Computed values

* Sr2PbO4-type Cd<sub>2</sub>SnO<sub>4</sub>, substitutional lead on the tin site (Pb<sub>Sn</sub>), 1 in 4: HSE theoretical largest spacing between adjacent energy levels near the Fermi level 1.827 eV, theoretical ε(lowest unoccupied) − ε(highest occupied) 1.827 eV
* AlNbO<sub>4</sub> (F-43m): HSEsol theoretical largest spacing between adjacent energy levels near the Fermi level 6.550 eV, theoretical ε(lowest unoccupied) − ε(highest occupied) 6.550 eV
* La<sub>3</sub>CuGeS<sub>7</sub> (P6<sub>3</sub>), substitutional cadmium on the copper site (Cd<sub>Cu</sub>), 1 in 4: GAM theoretical largest spacing between adjacent energy levels near the Fermi level 1.775 eV, theoretical ε(lowest unoccupied) − ε(highest occupied) 0.000 eV [experiment: undoped La3CuGeS7 (P63): band gap = 2.57 eV]
* V<sub>3</sub>O<sub>7</sub> (Pmmn), substitutional chlorine on the oxygen site (Cl<sub>O</sub>) (site 1 of 3), 1 in 28: HSE06+D3(BJ) (remark: doubtful) theoretical largest spacing between adjacent energy levels near the Fermi level 1.643 eV
* Si2CN4 (Aea2): HSE theoretical largest spacing between adjacent energy levels near the Fermi level 5.793 eV, theoretical ε(lowest unoccupied) − ε(highest occupied) 5.793 eV
* ordered Sn<sub>0.25</sub>Ge<sub>0.75</sub>Te (R3m), neutral germanium antisite on the tin site (Ge<sub>Sn</sub>), 32-atom cell: r²SCAN theoretical largest spacing between adjacent energy levels near the Fermi level 0.353 eV, theoretical ε(lowest unoccupied) − ε(highest occupied) 0.353 eV
* BaZnS<sub>2</sub>O<sub>8</sub> (P-3): M05-2X theoretical largest spacing between adjacent energy levels near the Fermi level 10.70 eV, theoretical ε(lowest unoccupied) − ε(highest occupied) 10.70 eV
* ordered inverse spinel Zn<sub>2</sub>TiO<sub>4</sub>, substitutional arsenic on the zinc site (As<sub>Zn</sub>) (6-fold site), 1 in 8: r2SCAN+D3(BJ)-ATM theoretical largest spacing between adjacent energy levels near the Fermi level 1.224 eV, theoretical ε(lowest unoccupied) − ε(highest occupied) 0.362 eV [experiment: undoped Zn2TiO4 (cubic inverse spinel, Fd-3m): optical gap = 3.56 eV (direct Tauc plot, phase assigned within multiphase powder, diffuse reflectance Tauc plot)]
* Y<sub>2</sub>OS<sub>2</sub> (P2<sub>1</sub>/c): DD-RSH-CAM theoretical largest spacing between adjacent energy levels near the Fermi level 4.150 eV, theoretical ε(lowest unoccupied) − ε(highest occupied) 4.150 eV
* Na2TlInS4 (P2/m), neutral Na vacancy (site 2 of 2), 32-atom cell: CAM-B3LYP (remark: doubtful) theoretical largest spacing between adjacent energy levels near the Fermi level 2.885 eV, theoretical ε(lowest unoccupied) − ε(highest occupied) 2.885 eV
* NaZr<sub>2</sub>TiF<sub>11</sub> (C2/m), substitutional chlorine on the fluorine site (Cl<sub>F</sub>) (site 1 of 5), 1 in 22: HISS theoretical largest spacing between adjacent energy levels near the Fermi level 4.116 eV, theoretical ε(lowest unoccupied) − ε(highest occupied) 2.748 eV, net spin magnetization integrated over the cell 4 Bohr magnetons, largest on-site spin moment 1.551 Bohr magnetons
* CdHgSeTe (Pmc2<sub>1</sub>), substitutional phosphorus on the tellurium site (P<sub>Te</sub>), 25% P: HSE theoretical largest spacing between adjacent energy levels near the Fermi level 0.682 eV, theoretical ε(lowest unoccupied) − ε(highest occupied) 0.000 eV
* K<sub>2</sub>UO<sub>4</sub> (Cmmm): HSEsol theoretical largest spacing between adjacent energy levels near the Fermi level 4.013 eV, theoretical ε(lowest unoccupied) − ε(highest occupied) 4.013 eV
* ordered Mg<sub>0.25</sub>Zn<sub>0.75</sub>Se (P-43m): DD-RSH-CAM theoretical largest spacing between adjacent energy levels near the Fermi level 3.239 eV, theoretical ε(lowest unoccupied) − ε(highest occupied) 3.239 eV
* FeB4O7 (Cmcm), Al substituting for B (site 2 of 2), 1 in 16: HSE (remark: doubtful) theoretical largest spacing between adjacent energy levels near the Fermi level 3.820 eV
* HP2-SiS<sub>2</sub>, substitutional tellurium on the silicon site (Te<sub>Si</sub>) (site 2 of 3), 1 in 12: BLYP+D3 theoretical largest spacing between adjacent energy levels near the Fermi level 1.602 eV, theoretical ε(lowest unoccupied) − ε(highest occupied) 1.602 eV